Calculated properties

We ran PET-MAD-S 1.6 (machine-learned potential) on CaSc2Au3 (P4/mmm, no. 123) (remark: without LO-TO splitting) and found that its ω_max(Γ) is 230 cm-1.
When Li2MgI4 (Cmmm, no. 65) is calculated with PET-OMAD-S+D3(BJ) (machine-learned potential) (remark: without LO-TO splitting), the ω_max(Γ) is 319 cm-1.
When CsPbBr3 (R-3c, no. 167) (-1.5% isotropic strain within the (0001) plane) is calculated with MACE-MPA-0+D3(BJ) (machine-learned potential) (remark: without LO-TO splitting), the ω_max(Γ) is 159 cm-1.
When ZrSSe (P3m1, no. 156) is calculated with r2SCAN+D3(BJ) (remark: without LO-TO splitting), the ω_max(Γ) is 337 cm-1.
When InGaO3 (Cmc21) (-0.75% uniaxial strain along [100]) is calculated with r2SCAN+D3(BJ) (remark: without LO-TO splitting), the ω_max(Γ) is 729 cm-1.
When W2TiMoSe8 (Pmm2, no. 25) ([010]–[100] shear strain: +0.75%) is calculated with r2SCAN+rVV10 (remark: without LO-TO splitting), the ω_max(Γ) is 333 cm-1.
We ran hybrid DFT (HSE06) on Hf2GaB6 (P6/mmm, no. 191) (remark: without LO-TO splitting) and found that its ω_max(Γ) is 892 cm-1.
We ran DFT (PBEsol) on TiCrRu5Ir (Amm2) (at 4 GPa) (remark: without LO-TO splitting) and found that its ω_max(Γ) is 255 cm-1.
We ran DFT (PBEsol) on AgCuHgSnS4 (I-4, no. 82) (remark: without LO-TO splitting) and found that its ω_max(Γ) is 329 cm-1.
We ran PET-OMAD-S (machine-learned potential) on MoNi5 (Cmmm, no. 65) (remark: without LO-TO splitting) and found that its ω_max(Γ) is 274 cm-1.
When HfSiO4 (I41/amd) is calculated with DFT (r2SCAN) (remark: without LO-TO splitting), the ω_max(Γ) is 1032 cm-1. When it is measured, the highest zone-centre phonon is 1018 cm⁻¹ (Raman spectroscopy).
When TiPt2Se3Te3 (P3m1, no. 156) is calculated with r2SCAN+D3(BJ) (remark: without LO-TO splitting), the ω_max(Γ) is 280 cm-1.